With r2SCAN meta-GGA, we obtain for YTi2TaO8 in I-4m2 an effective mass of electrons of 1.09 m_e.
Calculations on ordered LiBr0.25Cl0.75 in Amm2 with DFT (PBEsol) yield a static dielectric constant ε_0 of 5.
With DFT (PBEsol), we obtain for ordered LiMg0.5Zn0.5As in P-4m2 (remark: doubtful) a direction-averaged optical dielectric constant of 11.26 and a direction-averaged n(0) of 3.356.
Calculations on W3As4 in I4/mmm with HSE06 hybrid DFT yield a calculated band-gap energy of 0.0 eV.
With HSE06 hybrid DFT, we obtain for NiNb5 in Cmmm (+2% biaxial strain in the (001) plane) a density of states within about 0.2 eV of the Fermi energy of 0.748 states/eV per atom, an E_strained − E_unstrained of 13.10 meV atom⁻¹ and a half-trace of the in-plane stress tensor (compression negative) of 5.817 GPa.
Calculations on cubic perovskite strontium metasilicate (-0.8% uniaxial strain along [110]) with rigid-ion Morse (force field) yield a V/N of 10 Å³ per atom. In experiments on unstrained SrSiO3 (C2/c), the volume is 14.87 Å³/atom (293 K, diffraction).
Calculations on Al4Cu2Ag in I4/mmm with r2SCAN meta-GGA yield a theoretical density of 5.288 g/cm3, an avg. NN distance r_NN of 2.597 Å, an a of 6.105 Å, a unit-cell parameter c of 5.777 Å and an Ag-site bond length averaged over the 8 nearest neighbours of 2.597 Å.
Calculations on Cu2Ni3Co in P2/m with MACE-MPA-0 (machine-learned potential) yield a K_0 of 174 GPa.
With r2SCAN meta-GGA, we obtain for PdSr2TeO6 in C2/m an a of 10.76 Å, a lattice parameter b of 5.406 Å, a unit-cell parameter c of 5.050 Å, a theoretical density of 6.067 g/cm3, an avg. NN distance r_NN of 2.046 Å and a lattice angle β of the conventional cell of 109.7 degrees.
Calculations on tetragonal scheelite bismuth vanadate (-2% biaxial strain in the (001) plane) with DFT (PBEsol) (remark: without LO-TO splitting) yield a highest optical phonon frequency at Γ of 824 cm^-1. In experiments on unstrained BiVO4 (monoclinic fergusonite-type (scheelite-derived), C2/c), the highest zone-centre phonon is 830 cm⁻¹ (single crystal, 300 K, Raman spectroscopy).
With MACE-MPA-0 (machine-learned potential), we obtain for HgCu3Ti4 in I4/mmm a V/N of 16 Å³ per atom.
With HSE06+D3(BJ), we obtain for Hf2PTe2 in R-3m (on the lattice of Hf2PSe2) a density of states within about 0.2 eV of the Fermi energy of 0.293 states/eV per atom.